Computed values

Nb₂ZrTi₂N₅ (niobium zirconium titanium nitride) [Cm, no. 8] by r²SCAN (remark: doubtful: it includes the strain energy of another functional's geometry) → ΔE_f -1.58 eV per atom
ice VIII (H₂O), +1% (001) biaxial strain by revPBE+D3 → average volume per atom 5.8 Å³ per atom; vs observed: unstrained H2O (I41/amd): volume = 6.20 Å³/atom (diffraction)
CdHgZr2S6 [R32], +1.6% biaxial strain in the (0001) plane by GGA-PBEsol (remark: doubtful) → hole eff. mass (directional harmonic avg.) 0.376 mₑ
AgLi₂CuS₂ (silver lithium copper sulfide) [P6̄m2, no. 187] by HSEsol → calculated band gap 1.30 eV
CuAu-ordered GaInP₂ [P4̄m2, no. 115], +0.8% (001) biaxial strain by LDA → strain-induced change in total energy 0.972 meV/atom, avg. in-plane stress (+ = tension) 0.896 GPa
hieratite (K₂SiF₆), +3% strain along [111], no Poisson relaxation by r²SCAN → total (electronic + ionic) dielectric constant 5.4
Cd₂MgF₆ (cadmium magnesium fluoride) [P3̄m1, no. 164] by GGA-PBEsol → elastic constant C33 142.6 GPa, elastic constant C44 52.92 GPa, ν_VRH 0.381, longitudinal wave speed c_L in a polycrystal 5.112 km/s, polycrystalline transverse sound velocity 2.244 km/s, elastic-constant Debye temperature T_D 328.4 K
Ga₆SSe₂Te₆, two-dimensional crystal by PBE+D3(BJ) → calculated band gap 0.00 eV
B₄N₃As [P6̄m2, no. 187] by LDA (remark: doubtful: it includes the strain energy of another functional's geometry) → ΔE_f 0.08 eV per atom
BiS₃ (bismuth sulfide) [R3m, no. 160] by PBE+D3(BJ) → ΔE_f 0.06 eV per atom
YNi2Si2 [I4/mmm] by r2SCAN+rVV10 → D(E) averaged from about 0.2 eV below to about 0.2 eV above E_F 0.583 states/eV per atom
In₇P₄As₃ [Cm, no. 8] by GGA-PBEsol → lattice parameter a 18.38 Å, unit-cell parameter b 4.224 Å, lattice constant c 10.33 Å, density 5.145 g/cm3, mean nearest-neighbor separation 2.566 Å, β angle of the conventional unit cell 111.9 °